Q: What does r²SCAN give for Sr2Pd3AuAl4 (space group P-4m2)?
A: The volume per atom is 20.4 Å3/atom.

Q: What does r²SCAN give for La6RhIr2 (space group C2/c)?
A: The volume per atom is 33.2 Å3/atom.

Task: estimate the r2SCAN+rVV10 result for TeClF3 (space group P41, No. 76).
Answer: volume per atom 21.8 Å3/atom

Q: What does r2SCAN+U give for Sr2CuF6 (space group I4/mmm, No. 139)?
A: The volume per atom is 13.4 Å3/atom.
When Sr2CuF6 (Cmce) is measured, the volume is 14.88 Å³/atom (diffraction).

Task: estimate the r²SCAN result for RbIF2 (space group R-3m, No. 166).
Answer: volume per atom 28.8 Å3/atom

Q: What does r2SCAN+U give for AgPuF6 (space group P-31c, No. 163)?
A: The volume per atom is 18.3 Å3/atom.

Task: estimate the r2SCAN+U result for Pb2MnPuO6 (space group C2/m, No. 12).
Answer: volume per atom 14.3 Å3/atom

Task: estimate the r²SCAN result for AcCdSi (space group Imma).
Answer: volume per atom 26.6 Å3/atom

Task: estimate the r²SCAN result for La3Rh4Si4 (space group Immm, No. 71).
Answer: volume per atom 19.6 Å3/atom

Q: What does r²SCAN give for ordered Zr1.5Ti0.5CSe (space group P3m1, No. 156)?
A: The volume per atom is 15.7 Å3/atom.

Q: What does r2SCAN+rVV10 give for GaPSe4 (space group P21/c, No. 14)?
A: The volume per atom is 26.4 Å3/atom.

Task: estimate the r2SCAN+rVV10 result for SrCeAgSe2S (space group Cmcm, No. 63).
Answer: volume per atom 25.6 Å3/atom